First-principles data

ZnIn5 (space group Cmmm) by HSE06 => calculated E_g 0.0 eV
PbSn2HgS4 (space group Cmmm) by PET-MAD-S 1.6 (machine-learned potential) => formation energy per atom -0.4 eV/atom
Pb4Mn (space group Fmmm), under biaxial strain of -2% in the (001) plane by r²SCAN (remark: not the ground state) => mean atomic volume 29 A^3/atom
wolframite TaInO4 by HSE06 => lattice constant a 4.840 angstrom, b lattice parameter 5.804 angstrom, c lattice constant 5.168 angstrom, crystal density 8.233 g/cc, average nearest-neighbor distance 1.962 angstrom, conventional unit cell angle β 91.36 °; vs expt.: a = 4.829, b = 5.779, c = 5.159 Å (powder XRD, on the paper's own axes)
YBi (space group Pm-3m) by SCAN => mean atomic volume 29 A^3/atom
NiPt2Co3Fe2 (space group I-4m2) by PBEsol => formation energy per atom -0.1 eV/atom
In5AgLa (space group P4/mmm), under biaxial strain of -2.25% in the (001) plane by r²SCAN => ε_⊥ (normal to the (001) plane) 2.562 %
RuAg3Cu4 (space group P2/m) by PBEsol => formation energy per atom 0.3 eV/atom
Pb2TaO4 (space group I4/mmm) by PBEsol => density of states N(E) averaged over approximately E_F ± 0.2 eV 0.372 states/eV per atom
Lu3TiSn2N2 (space group P3m1) by PET-OMat-S (machine-learned potential) => modulus of rigidity (Hill average) 67.41 GPa, Hill-averaged Young's modulus 166.6 GPa, elastic tensor component C11 187.0 GPa, elastic tensor component C12 63.37 GPa, elastic tensor component C13 60.20 GPa, elastic tensor component C33 204.3 GPa
TlAlIn6La8 (space group Fmm2) by PBEsol => mean atomic volume 31 A^3/atom
VGe2 (space group I4/mmm) by HSE06 => density of states N(E) averaged over approximately E_F ± 0.2 eV 0.318 states/eV per atom, mean Fermi speed 6.598 10⁵ m/s